Calculated properties

Sc<sub>2</sub>GaN<sub>3</sub> in I4/mmm, pressurized to 6 GPa | hybrid DFT (HSE06) | ΔV/V<sub>0</sub> -2.599 %
SnSe<sub>2</sub> in I-42d, uniaxial strain ε = -3% along [110] | DFT (r2SCAN) | atomic volume 31.9 A^3/atom; vs expt.: unstrained SnSe2 (P-3m1): volume = 25.64 Å³/atom (diffraction)
LuO3 in Cmcm, +2% biaxial strain in the (001) plane, other dimensions held | DFT (PBEsol) | lowest q = 0 optical phonon frequency ν<sub>opt</sub> (minus sign if imaginary) -215.4 cm⁻¹
SnB2TiSe6 in R-3 | DFT (PBEsol) (remark: doubtful: the gap is so narrow that the bands may be inverted) | CBM effective mass 0.29 m₀
Al3N2P in Imm2, +1.6% biaxial strain in the (001) plane, other dimensions held | DFT (PBEsol) | strain energy per atom 6.562 meV atom⁻¹ | average in-plane stress (σ<sub>xx</sub> + σ<sub>yy</sub>)/2 (tensile > 0) 4.808 GPa
BaLaCuO<sub>4</sub> in I4mm | DFT (r2SCAN) (remark: without LO-TO splitting) | highest-frequency Γ mode without LO–TO splitting 561 cm⁻¹
PbHg<sub>2</sub>MgS<sub>4</sub> in I-4 | PET-MAD-S 1.6 (machine-learned potential) | atomic volume 27.3 A^3/atom
Ba2CuSi in R3m | DFT (PBEsol) (remark: doubtful: two programs disagree under PBEsol) | ρ × λ (directional average) 23.54 10⁻¹⁶ Ω m² | ρ<sub>0λ</sub> within the basal plane 21.47 10⁻¹⁶ Ω m²
SrCaMo<sub>2</sub>O<sub>8</sub> in I-4 | r²SCAN+D3(BJ)-ATM | CBM effective mass 2.77 m₀
FeCo<sub>2</sub>Sb in I4/mmm | hybrid DFT (HSE06) (remark: doubtful: it relaxed to a cell whose proportions differ from the given one's by over 8%) | enthalpy of formation -0.18 eV/atom
AuInS<sub>2</sub> in R-3m | DFT (r2SCAN) | CBM effective mass 0.21 m₀
AuNi<sub>2</sub>In in I-4m2 | DFT (r2SCAN) | D(E) averaged from about 0.2 eV below to about 0.2 eV above E<sub>F</sub> 0.567 states/eV per atom | average Fermi velocity 4.873 10⁵ m/s | unscreened plasma energy averaged over polarisation directions 5.280 eV | basal-plane Drude plasma energy ħω_p 4.689 eV | unscreened plasma frequency along c 6.298 eV | ρ × λ (directional average) 10.13 10⁻¹⁶ Ω m²
YRhTe in F-43m, keeping the ScRhTe lattice | DFT (r2SCAN) | mean nearest-neighbor separation 2.720 Å | mean bond length between the Y site and its 4 nearest neighbours 2.720 Å
Ca<sub>2</sub>AsPS<sub>6</sub> in R3, -0.5% biaxial strain parallel to (0001) | MACE-MPA-0+D3(BJ) (machine-learned potential) | atomic volume 22.8 A^3/atom
CdMg<sub>3</sub>ZnS<sub>2</sub>Te<sub>3</sub> in Cm, -0.8% biaxial strain parallel to (001) | DFT (PBEsol) (remark: without LO-TO splitting) | highest-frequency Γ mode without LO–TO splitting 347 cm⁻¹
MgGeP<sub>2</sub>O<sub>8</sub> in C2/m, uniaxial strain ε = +2% along [001] | DFT (r2SCAN) | computed direct band gap 4.471 eV